NaCl-type scandium phosphide was studied in r²SCAN, where its average volume per atom equals 18.8 Å^3/atom. In the lab, ScP (Fm-3m) shows a volume of 18.74 Å³/atom (diffraction).